Crystal & Space group & System & Method & Remark & Result & experimental value \\
\hline
ordered FePd$_{2}$Ge$_{0.5}$Si$_{0.5}$ & P4/mmm & - & LDA & not the ground state & volume 13.1 Å³/atom & - \\
SrHfSe$_{6}$ & - & two-dimensional crystal & GGA-PBEsol & - & ΔH$_{f}$ -0.90 eV per atom & - \\
LaCu2InO4 & C2/m & -1% biaxial strain in the (001) plane & GGA-PBE & without LO-TO splitting & highest phonon wavenumber at q = 0 (without LO–TO splitting) 635 cm⁻¹ & - \\
tantalum(V) nitride & Imm2 & -3% biaxial strain parallel to (001) & GGA-PBEsol & - & volume 10.9 Å³/atom & unstrained Ta3N5 (Cmcm): volume 12.73 Å³/atom (diffraction) \\
barium iron niobate & P4/mmm & +3.6% strain along [001], no Poisson relaxation & GGA-PBEsol & not the ground state & density of states within about 0.2 eV of the Fermi energy 0.243 states/eV per atom; near-E$_{F}$ spin polarization -49.02 %; max. atomic spin moment m$_{s}$ 3.201 Bohr magnetons; ΔE vs. the undeformed cell 8.119 meV atom⁻¹; tension-positive uniaxial stress 5.120 GPa & - \\
GeSnO2 & Cmc21 & - & LDA & - & calculated minimum direct band gap 1.923 eV & - \\
PtReSe2Te2 & Pm & - & r2SCAN+rVV10 & - & volume 23.2 Å³/atom & - \\
MgLi$_{2}$ & Fd$\bar{3}$m & +2% biaxial strain parallel to (001) & LDA & - & density of states within about 0.2 eV of the Fermi energy 0.521 states/eV per atom; ΔE vs. the undeformed cell 2.541 meV atom⁻¹; direction-averaged in-plane stress σ$_{ip}$ (positive for tension) 0.944 GPa & - \\
ordered Cs$_{3}$Cd$_{0.5}$Zn$_{0.5}$Cl$_{5}$ & I$\bar{4}$2m & - & GGA-PBEsol & - & ΔH$_{f}$ -1.77 eV per atom & - \\
CuAu-ordered GaAlAs2 & P-4m2 & +1% uniaxial strain along [001] & PET-OMat-S (machine-learned potential) & - & ΔE vs. the undeformed cell 0.491 meV atom⁻¹; tension-positive uniaxial stress 0.704 GPa & - \\
BaLaCuBO$_{5}$ & P4bm & shear strain of +3% between the [001] and [100] directions & r²SCAN & - & density of states within about 0.4 eV of the Fermi energy 0.098 states/eV per atom; ΔE vs. the undeformed cell 1.667 meV atom⁻¹; shear stress σ$_{s}$ 1.361 GPa & - \\
Sn2GeSi3N8 & Pm & +1.5% shear strain between [010] and [100] & HSE06@PBE & - & calculated bandgap energy 3.17 eV & - \\
Zr2VRu3Si3 & Amm2 & +3.6% shear strain between [100] and [010] & GGA-PBE & doubtful: differences from other cells or methods may come from unequal k-meshes, smearings or other settings & max. atomic spin moment m$_{s}$ 0.961 Bohr magnetons & - \\
zirconium disulfide & - & two-dimensional crystal & GGA-PBE & - & ionization energy 6.86 eV & - \\
ordered LiSrP$_{0.5}$As$_{0.5}$ & Pmm2 & - & GGA-PBE & - & v$_{t}$ (polycrystal) 2.842 km/s; θ$_{D}$^el 326.6 K & - \\
W5Ge4Si6 & Cm & -2% biaxial strain in the (001) plane & GGA-PBEsol & - & longest Ge bond length in the first coordination shell 2.748 Å; relative change in the (001) interplanar spacing 0.816 % & - \\
SnSSe & - & sheet & rSCAN & doubtful & electron affinity χ 5.40 eV & - \\
InBN$_{2}$ & P3m1 & under 4 GPa pressure & PET-OMAD-S (machine-learned potential) & - & volume 10.2 Å³/atom & - \\
ordered LiTa$_{0.5}$Nb$_{0.5}$S$_{3}$ & R3 & +2% biaxial strain parallel to (0001) & r²SCAN & - & hole effective mass (harmonic mean over directions) 0.828 m₀ & - \\
Ni$_{4}$SiO$_{7}$ & P6$_{3}$ & - & PBE+U & - & unit-cell parameter a 7.720 Å; cell parameter along the c axis 4.728 Å & - \\
ScNbSn$_{4}$ & I422 & - & GGA-PBEsol & - & calculated bandgap energy 0.00 eV & - \\
BaHfInSi$_{2}$ & Cmmm & under 0.5 GPa pressure & r²SCAN & - & density of states within about 0.2 eV of the Fermi energy 0.348 states/eV per atom & - \\
TiSi2O6 & C222 & - & GGA-PBE & doubtful & CBM effective mass 3.28 m₀ & - \\
rhombohedral cesium germanium bromide & - & +2% biaxial strain parallel to (0001) & GGA-PBE & without LO-TO splitting & highest phonon wavenumber at q = 0 (without LO–TO splitting) 174 cm⁻¹ & unstrained CsGeBr3 (R3m): highest zone-centre phonon 160 cm⁻¹ (powder, unpolarised Raman) \\
YSc$_{2}$GaN$_{4}$ & I4/mmm & - & r²SCAN & - & volume 11.9 Å³/atom & - \\
Co$_{2}$Ni$_{2}$AlSi$_{7}$ & Fmm2 & - & GGA-PBEsol & doubtful: it includes the strain energy of another functional's geometry & ΔH$_{f}$ -0.55 eV per atom & - \\
ordered AlAs$_{0.75}$P$_{0.25}$ & P$\bar{4}$3m & - & GGA-PBE & without LO-TO splitting & highest phonon wavenumber at q = 0 (without LO–TO splitting) 385 cm⁻¹ & - \\
TlBi & R$\bar{3}$m & - & PET-OMAD-S (machine-learned potential) & - & total energy with respect to the CsCl structure type -54.25 meV atom⁻¹ & - \\
CdHgZnTe$_{3}$ & Cc & - & BLYP & doubtful: it includes the strain energy of another functional's geometry & energy relative to the Cm ordering with 71% unlike pairs -0.088 meV atom⁻¹ & - \\
MoPt & P$\bar{6}$m2 & -2% biaxial strain parallel to (0001) & WC & doubtful & ΔE vs. the undeformed cell 23.16 meV atom⁻¹ & - \\
molybdenum ditelluride & - & two-dimensional crystal, in-plane strain: +1.2%, biaxial & PET-OMat-S (machine-learned potential) & - & ΔE vs. the undeformed cell 3.362 meV atom⁻¹; avg. in-plane σ$_{2D}$ (tension > 0) 1.199 N/m & - \\
ordered W$_{0.25}$Mo$_{0.75}$Te$_{2}$ & Pmm2 & ε_[100] = +1%, uniaxial & rev-vdW-DF2 & - & ΔE vs. the undeformed cell 0.862 meV atom⁻¹; tension-positive uniaxial stress 1.132 GPa & - \\